First-principles data

## Al3InN4 (space group Pm-3m)
DFT (PBE) results
atomic volume: 9.8 Å³/atom

## Ga3AlP4 (space group Amm2)
DFT (PBE) results
atomic volume: 20.9 Å³/atom

## ScIn3Al2N6 (space group Cm)
DFT (PBEsol) results
atomic volume: 13.5 Å³/atom

## α-quartz GeO2 (space group P3221)
DFT (PBEsol) results
atomic volume: 13.6 Å³/atom
experimental value: volume 13.53 Å³/atom (diffraction)

## ZnSc2O4 (space group R3m)
DFT (PBEsol) results
atomic volume: 11.8 Å³/atom

## HfMoP (space group P-62m)
PET-MAD-S 1.6 (machine-learned potential) results
atomic volume: 15.7 Å³/atom

## Co3Au (space group Pm-3m)
MACE-MPA-0 (machine-learned potential) results
atomic volume: 12.7 Å³/atom

## CdGa2Se4 (space group P-42m)
WC results
atomic volume: 25.4 Å³/atom
experimental value: CdGa2Se4 (I-4): volume 25.28 Å³/atom (diffraction)

## diamond-cubic Ge (space group Fd-3m)
DFT (PBE) results
atomic volume: 24.7 Å³/atom
experimental value: volume 22.63 Å³/atom (diffraction)

## V3Bi2 (space group R-3m)
DFT-LDA results
atomic volume: 18.2 Å³/atom

## BiSb3STe5 (space group Cm)
revPBE+D3(BJ) results
atomic volume: 29.6 Å³/atom

## HfO2 (space group P42/nmc)
PBEsol+U results
atomic volume: 10.9 Å³/atom
experimental value: HfO2 (P21/c): volume 11.53 Å³/atom (diffraction)

## In4Al2P3As3 (space group Cm)
DFT-LDA results
atomic volume: 24.7 Å³/atom

## Li2Sn5 (space group P4/mbm)
vdW-DF-cx results
atomic volume: 23.8 Å³/atom
experimental value: volume 23.56 Å³/atom (diffraction)

## ZnHfO3 (space group R3c)
MACE-MPA-0+D3(BJ) (machine-learned potential) results
atomic volume: 11.7 Å³/atom

## CsRb5O2Br2 (space group I4/mmm)
MACE-MPA-0 (machine-learned potential) results
atomic volume: 35.2 Å³/atom

## Fe2CoNi (space group Pmmm)
EAM (force field) results
atomic volume: 11.4 Å³/atom

## hcp Al (space group P63/mmc)
PET-OMAD-S (machine-learned potential) results
atomic volume: 16.3 Å³/atom
experimental value: Al (Fm-3m): volume 16.41 Å³/atom (diffraction)

## SnSi3 (space group R3m)
RPBE results
atomic volume: 24.4 Å³/atom

## In3GaTe4 (space group I-42m)
r2SCAN meta-GGA results
atomic volume: 32.2 Å³/atom

## zinc-blende AlP (space group F-43m)
DFT (PBEsol) results
atomic volume: 20.5 Å³/atom

## Rb2Se3 (space group Cmc21)
DFT (PBE) results
atomic volume: 35.4 Å³/atom
experimental value: volume 34.02 Å³/atom (diffraction)

## Lu (space group P63/mmc)
CHGNet 0.3.0 (machine-learned potential) results
atomic volume: 29.9 Å³/atom
experimental value: volume 29.69 Å³/atom (diffraction)

## SnHfGeSiO8 (space group Pm)
DFT (PBEsol) results
atomic volume: 10.4 Å³/atom